Simulation summary

## kesterite-type Cu2S4SnZn
PBE+D3 results
theoretical smallest direct gap: 0.170 eV

## AsHfI (P3m1, no. 156), under biaxial strain of +2% in the (0001) plane
GW (G0W0 from PBE) results
remark: doubtful: the step to a band edge, which was taken from another method's bands, may not hold here
theoretical smallest direct gap: 2.475 eV

## BBe2F2KO3 (R32, no. 155), at 15 gigapascals
HSE06@PBE results
theoretical smallest direct gap: 10.74 eV
expt.: BBe2F2KO3 (R32) at ambient pressure: optical gap 8.45 eV (UV absorption edge)

## CdPbSSe (P3m1, no. 156)
GGA-PBE results
theoretical smallest direct gap: 0.775 eV

## GaN3ScY (P3m1, no. 156), at the lattice parameters of YScInN3
GGA-PBEsol results
theoretical smallest direct gap: 1.318 eV

## AgBa2IO6 (Fm-3m, no. 225), at 6 gigapascals
HSE results
theoretical smallest direct gap: 0.974 eV

## Se2Si (Ibam, no. 72)
r²SCAN+D3(BJ) results
theoretical smallest direct gap: 2.300 eV

## Al3O6Y (C2/m, no. 12), under biaxial strain of -3.6% in the (001) plane, other dimensions fixed
HSE06@PBE results
theoretical smallest direct gap: 6.947 eV

## Ga2Ge3Li2O12Si (P1, no. 1)
PBE0 results
theoretical smallest direct gap: 5.762 eV

## ordered Sc0.875Ga0.125N (P2/m, no. 10)
HSEsol results
theoretical smallest direct gap: 1.194 eV

## Pt4S3Se3Te2, two-dimensional structure
HSEsol results
theoretical smallest direct gap: 1.016 eV

## AlInO3 (R3m, no. 160), under uniaxial strain of -0.8% in the [0001] direction
HSE06@PBE results
theoretical smallest direct gap: 3.879 eV